Computed values

* ordered In4Sn0.5Si0.5O8 (space group P-1), at 6 GPa: PBEsol a 6.378 Å, length of lattice vector b 6.336 Å, lattice parameter c 8.503 Å, density ρ 6.721 g/cc, mean nearest-neighbour distance 1.982 Å, ⟨d_NN⟩ (Sn site, 2-fold coordination) 1.986 Å
* Cu4ScY3 (space group Im-3m), +0.5% biaxial strain in the (111) plane: r2SCAN a 6.834 Å, density ρ 5.889 g/cc, mean nearest-neighbour distance 2.941 Å, shortest Sc–neighbor distance in the first coordination shell 2.941 Å, longest Sc–neighbour distance in the first coordination sphere 2.965 Å, strain component in the direction normal to (111) -0.396 %
* Ti2NbHfSi4 (space group Pmmm), at 7.5 GPa: PBEsol a 3.569 Å, length of lattice vector b 4.299 Å, lattice parameter c 7.549 Å, density ρ 6.874 g/cc, mean nearest-neighbour distance 2.586 Å, shortest Hf–neighbor distance in the first coordination shell 2.644 Å
* Fe4Co5Pt (space group Cmmm), -0.5% uniaxial strain along [001]: PBEsol a 2.810 Å, length of lattice vector b 4.114 Å, lattice parameter c 19.83 Å, density ρ 10.33 g/cc, mean nearest-neighbour distance 2.391 Å, shortest Fe–neighbor distance in the first coordination shell 2.363 Å
* WZrHfC (space group P-6m2), -2% uniaxial strain along [0001]: r2SCAN a 3.142 Å, lattice parameter c 15.16 Å, density ρ 11.93 g/cc, mean nearest-neighbour distance 2.409 Å, shortest Zr–neighbor distance in the first coordination shell 3.057 Å, longest Zr–neighbour distance in the first coordination sphere 3.209 Å
* ReMoSe4 (space group P-6m2), at 6 GPa: PBE+D3(BJ) a 3.179 Å, lattice parameter c 12.18 Å, density ρ 9.322 g/cc, mean nearest-neighbour distance 2.507 Å, shortest Re–neighbor distance in the first coordination shell 2.513 Å, longest Re–neighbour distance in the first coordination sphere 2.513 Å
* MoLa2O6 (space group I-42m): PBEsol a 4.251 Å, lattice parameter c 16.14 Å, density ρ 5.350 g/cc, mean nearest-neighbour distance 2.052 Å [measured: a = 4.089, c = 15.99 Å (diffraction)]
* Sb10Te3 (space group R-3m): PBEsol a 4.316 Å, lattice parameter c 73.63 Å, density ρ 6.712 g/cc, mean nearest-neighbour distance 2.971 Å, shortest Te–neighbor distance in the first coordination shell 3.013 Å, longest Te–neighbour distance in the first coordination sphere 3.394 Å [measured: a = 4.289, c = 75.51 Å (293 K, diffraction)]
* GeC3O8 (space group C2), +2% uniaxial strain along [100]: r2SCAN a 6.039 Å, length of lattice vector b 5.879 Å, lattice parameter c 6.051 Å, density ρ 3.659 g/cc, mean nearest-neighbour distance 1.404 Å, shortest C–neighbor distance in the first coordination shell 1.362 Å
* BiSb3SeTe5 (space group Cm): PBE+D3(BJ) a 15.14 Å, length of lattice vector b 4.215 Å, lattice parameter c 9.614 Å, density ρ 7.012 g/cc, mean nearest-neighbour distance 2.866 Å, lattice parameter β (conventional cell) 94.71 degrees
* Ga4AsSb3 (space group Cm): r2SCAN a 14.10 Å, length of lattice vector b 4.263 Å, lattice parameter c 7.371 Å, density ρ 5.475 g/cc, mean nearest-neighbour distance 2.557 Å, lattice parameter β (conventional cell) 100.1 degrees
* Ga6AlP3As4 (space group R3m): PBEsol a 3.936 Å, lattice parameter c 67.52 Å, density ρ 4.607 g/cc, mean nearest-neighbour distance 2.395 Å, shortest Ga–neighbor distance in the first coordination shell 2.355 Å, longest Ga–neighbour distance in the first coordination sphere 2.449 Å